Calculated properties

DFT-LDA gives AlB2-type HfB2 (P6/mmm) (compare: elements) a volume V calculated within the local density approximation (LDA) of 9.51 Å^3/atom and a LDA-calculated formation enthalpy ΔHf at 0 K of -1.096 eV atom⁻¹. Experimentally, it has a volume of 9.90 Å³/atom (diffraction) and a formation enthalpy of -336.6 kJ/mol (hexagonal, 298 K).

r²SCAN+rVV10 gives a (100)-oriented surface of Bi₅S₈ (F-43m) a surface formation energy of 0.25 J m-2.

r²SCAN gives LuNi₄P₂ (P4₂/mnm) a net magnetization of 0.00 Bohr magnetons per atom.

r²SCAN+rVV10 predicts that a (110)-oriented surface of Ru₅Sc₄Ta (P4/mmm) has a surface formation energy of 2.54 J m-2.

r²SCAN gives a (1-10)-oriented surface of CGe₅O₂₄Zn₁₂ (P1) a surface formation energy of 0.86 J m-2.

r²SCAN+rVV10 gives BaCaTe₄ (P4/nbm) a net magnetization of 0.00 Bohr magnetons per atom.

DD-r²SCANH with spin-orbit coupling predicts that Ca₂O₈Sn₃ (C2/m) has a DD-r2SCANH minimum direct gap minus fundamental gap of 0.28 eV.

G0W0@r²SCAN (with r²SCAN's spin-orbit coupling added) predicts that O₁₀Sr₄Zr₃ (Pbca) has a theoretical Eg^dir (G0W0+SOC) of 5.99 eV and a lowest direct bandgap relative to the fundamental bandgap (one-shot GW with spin-orbit interaction) of 0.06 eV.

r²SCAN for the defects, against the other code's G0W0 band edges predicts that B20 GeRu has a p-type pinning energy E_pin(p) − E_VBM(G₀W₀) of -1.27 eV and an n-type Fermi-level limit below the G₀W₀ conduction band edge of -0.29 eV.

r²SCAN predicts that the (01-12) surface of Y2Cu17 (R-3m) has a surface formation energy of 1.60 J m-2.

r²SCAN gives a (10-1)-oriented surface of O₅Pb₂Te (C2/c) a surface formation energy of 0.46 J m-2.

GGA-PBEsol predicts that a (10-1)-oriented surface of CoGe₂Nd₂ (C2/m) (nonmagnetic calculation) has a surface formation energy of 1.26 J m-2.

HSE predicts that La₂O₅Sr₂ (Cmcm) has a theoretical Eg (direct) of 4.58 eV.

r²SCAN gives HfMg (P4/nmm) a D_calc of 7.49 g/cm3, a ΔE vs. competing phases of -7 meV per atom, an E_coh of 4.04 eV atom⁻¹ and a DOS at the Fermi level of 0.38 per eV per atom.

r²SCAN predicts that the (112) surface of Nd2Co2Ga (Immm) has a surface formation energy of 1.10 J m-2.

the study of adsorption in HSE06+D4 (starting from r²SCAN's structures) gives the (0001) surface of ScHfN (P3m1) (remark: on one of two sides that nearly tie) an E_ads(H) from HSE06+D4 of -1.65 eV.

HSE06 with spin-orbit coupling where it matters, over all directions predicts that Nd2Pt2O7 (Fd-3m) (remark: without spin-orbit coupling) has an effective mass of electrons of 0.92 m_0.

r²SCAN predicts that Sr2CeIrO6 (P21/c) (remark: the magnetic order is undecided) has a largest local moment of 0.48 Bohr magnetons, a spontaneous magnetization of 0.08 T, an abs(P(EF)) of 100 % and a FM stabilisation energy against the most favourable competing order of 4 meV per magnetic atom.

r²SCAN+rVV10 predicts that H₄I₃NSn (Pnma) has a net magnetization of 0.00 Bohr magnetons per atom.

r²SCAN+rVV10 predicts that Cu₂Ge₃Hf₃ (Cmcm) has a net magnetization of 0.00 Bohr magnetons per atom.

r²SCAN predicts that CaHSi (R-3m) has a mean atomic volume of 17.8 Å^3/atom.

r²SCAN gives the (116) surface of ThRh2Si2 (I4/mmm) a surface formation energy of 1.71 J m-2.

r²SCAN predicts that Ba₇BiO₄₈Ru₁₆ (P31m) has a G of 36 GPa and a Young's modulus E of 96 GPa.

r²SCAN+rVV10 gives VCr2C2 (Cmcm) a D_calc of 6.24 g/cm3, a ΔE vs. competing phases of 82 meV per atom, an E_coh of 5.76 eV atom⁻¹ and a DOS at the Fermi level of 0.61 per eV per atom.